When Na2In2GeS6 [Cc, #9] is calculated with vdW-DF2, the average volume per atom is 27.4 A^3/atom. In experiments on it, the volume is 25.07 Å³/atom (293 K, diffraction).
We ran optB86b-vdW on antifluorite Be2C and found that its bulk modulus B is 203 GPa.
When hcp Dy is calculated with revPBE, the polycrystalline shear modulus G is 26.1 GPa, the aggregate Young's modulus is 64.0 GPa, the aggregate Poisson's ratio is 0.227, the C11 is 72.6 GPa, the C12 is 20.9 GPa and the C13 is 21.2 GPa. Experimentally, it has a shear modulus of 24.8 GPa (hcp), a Young's modulus of 61.4 GPa (α (hcp), 300 K), a Poisson's ratio of 0.24 (298 K), a C11 of 74.66 GPa (α, hcp, single crystal, 298 K, adiabatic), a C12 of 26.16 GPa (hexagonal, single crystal, 298 K) and a C13 of 22.33 GPa (α, hcp, single crystal, 298 K, adiabatic).
We ran BLYP on monoclinic Ga2S3 (remark: without LO-TO splitting) and found that its highest Γ-point phonon frequency is 364 cm⁻¹. Experiment gives it a highest zone-centre phonon of 407 cm⁻¹ (powder, Raman scattering).
When LiIO3 [P63, #173] (based on the r2SCAN crystal structure) is calculated with DFT (PBEsol) (remark: on the structure from r²SCAN), the electronic dielectric constant is 3.69. In experiments on it, the electronic permittivity is 3.61 (in the basal plane, measured optical dielectric tensor).
When HoRh2 [Fd-3m, #227] is calculated with optB86b-vdW, the formation energy from the elements is -0.77 eV/atom.
We ran vdW-DF3-opt2 on AlB2-type LuB2 [P6/mmm, #191] and found that its formation energy from the elements is -0.73 eV/atom.
When Ru3Sn7 [Im-3m, #229] is calculated with LAK, the unit-cell edge length a is 9.556 Å. In the lab, it shows a = 9.351 Å (Ir3Sn7 type (D8f)).
When γ-Sn3N4 is calculated with BLYP, the bulk modulus B is 137 GPa. Experiment gives it a bulk modulus of 149 GPa (γ, spinel, equation of state).
We ran r²SCAN+rVV10 on Sm4GaSbS9 [Aea2, #41] and found that its average volume per atom is 22.6 A^3/atom. Experiment gives it a volume of 22.52 Å³/atom (293 K, diffraction).
We ran vdW-DF2 on L12 FePd3 [Pm-3m, #221] and found that its unit-cell edge length a is 4.015 Å. In the lab, FePd3 (Pm-3m) shows a = 3.84 Å (L1_2 (AuCu3 type)).
We ran BEEF-vdW on tetragonal MoSi2 and found that its C33 is 501 GPa, its C44 is 197 GPa and its C66 is 194 GPa. In the lab, it shows a C33 of 514.5 GPa, a C44 of 204.2 GPa and a C66 of 200 GPa (C11b, single crystal, 0 K values).
When BaSm2Ti4O12 [Pm] is calculated with HSE06+D3, the unit-cell edge length a is 12.065 Å, the unit cell dimension b is 7.539 Å, the cell parameter along the c axis is 22.144 Å and the angle between the a and c axes is 90.37 degrees.
When zinc-blende InP [F-43m, #216] (structure relaxed with r2SCAN+rVV10) is calculated with r²SCAN+rVV10 with independent particles and r²SCAN+rVV10's gap, the electronic dielectric constant is 9.87. When InP (F-43m) is measured, the electronic permittivity is 9.61.
When BaV6O11 [P63/mmc, #194] is calculated with HSE06+D3, the theoretical minimum direct energy gap is 1.63 eV.
When Ca3Fe2Si3O12 [Ia-3d, #230] is calculated with PBE+D3 (remark: in its own antiferromagnetic order), the total magnetic moment per atom is 0.00 μB/atom.
When Cu3SbSe4 [I-42m] is calculated with LAK, the polycrystalline shear modulus G is 24.4 GPa, the aggregate Young's modulus is 63.9 GPa, the aggregate Poisson's ratio is 0.311, the C11 is 78.7 GPa, the C12 is 45.9 GPa and the C13 is 45.6 GPa. Experimentally, it has a shear modulus of 19 GPa (298 K), a Young's modulus of 53 GPa (298 K) and a Poisson's ratio of 0.3 (polycrystal, 96.6% dense, 295 K, from measured sound velocities).
When RbBa2P5O15 [Pc, #7] (based on the r2SCAN crystal structure) is calculated with CAM-B3LYP, the theoretical electronic band gap is 10.27 eV.
When rock-salt RbH is calculated with revTPSS, the unit-cell edge length a is 6.014 Å. When it is measured, a = 6.037 Å (X-ray diffraction).
We ran HSEsol on Cs5P5Se12 [P-4, #81] and found that its unit-cell edge length a is 13.969 Å and its cell parameter along the c axis is 7.496 Å. Experiment gives it a = 13.968, c = 7.546 Å (292 K, diffraction).
When pyrite FeS2 [Pa-3, #205] is calculated with DFT (PBE), the average volume per atom is 13.2 A^3/atom. When it is measured, the volume is 13.25 Å³/atom (diffraction).
We ran HSEsol on Cs2Ba3(P2O7)2 [P212121] and found that its unit-cell edge length a is 8.923 Å, its unit cell dimension b is 9.594 Å and its cell parameter along the c axis is 18.604 Å. Measurements on it find a = 9.017, b = 9.606, c = 18.689 Å (296 K, diffraction, on the paper's own axes).
We ran r²SCAN0 on Cs2ZnGe3Se8 [P212121, #19] and found that its average volume per atom is 31.7 A^3/atom. In the lab, it shows a volume of 30.14 Å³/atom (293 K, diffraction).
We ran r²SCAN+rVV10 on LaCoGe3 [I4mm, #107] and found that its local spin moment on Co is 0.00 μB.
We ran DFT (PBEsol) on K2CuIn3Se6 [C2/c, #15] and found that its formation energy from the elements is -0.73 eV/atom.
We ran BLYP on CrP4 [C2/c, #15] and found that its local spin moment on Cr is 1.10 μB.
We ran RPBE on 1:2 ordered perovskite Ba3MgNb2O9 and found that its static relative permittivity is 100.0. In experiments on it, the static permittivity is 32 (complex perovskite, ceramic, microwave frequency).
When LuFeO3 orthoferrite is calculated with vdW-DF3-opt2, the local spin moment on Fe is 3.47 μB. In experiments on LuFeO3 (P63cm), the ordered moment is 2.84 μB (for Fe, 6 K, neutron diffraction).
We ran DFT (r2SCAN) on celestine (SrSO4) (remark: of the electrons alone, at long wavelengths) and found that its Δn is 0.0115. When SrSO4 (Pnma) is measured, the size of the birefringence is 0.009 (celestite, single crystal, at 589 nm).
When rutile CrO2 is calculated with optB86b-vdW, the P-wave velocity is 9.01 km s⁻¹, the transverse sound velocity v_t is 4.83 km s⁻¹ and the Θ_D is 743 K.
When tetragonal BaWO4 is calculated with BLYP (remark: the highest of several in any direction), the zone-centre longitudinal optic mode frequency is 851 cm⁻¹.
When CaTa4O11 [P6322] (on the r2SCAN structure) is calculated with CAM-B3LYP, the theoretical minimum direct energy gap is 8.34 eV. When it is measured, the band gap is 4.4 eV (powder).